TiMnRhSn (F$\bar{4}$3m, no. 216); DFT-PBEsol; average volume per atom: 14 Å³ per atom
Sr$_2$YAgSe$_4$ (P2/m, no. 10); DFT-r2SCAN; average volume per atom: 27 Å³ per atom
Y$_2$Sc$_3$In$_2$N$_7$ (R3m, no. 160), -3% biaxial strain in the (0001) plane; DFT-r2SCAN; average volume per atom: 12 Å³ per atom
In$_3$AlAs$_3$Sb (Pm, no. 6); DFT (LDA); average volume per atom: 28 Å³ per atom
Mg5S3Se2 (I-4m2); PET-OMat-S (machine-learned potential); average volume per atom: 25 Å³ per atom
CaGa$_2$O$_4$ (calcium gallate) (Cmcm, no. 63); DFT-r2SCAN; average volume per atom: 10 Å³ per atom; vs measured: CaGa2O4 (P21/c): volume = 13.29 Å³/atom (diffraction)
MgVI4 (R-3m), +1.2% uniaxial strain along [11-20]; PET-OMat-S+D3(BJ) (machine-learned potential); average volume per atom: 32 Å³ per atom
ScSeF (P6$_3$/mmc, no. 194); DFT-r2SCAN; average volume per atom: 16 Å³ per atom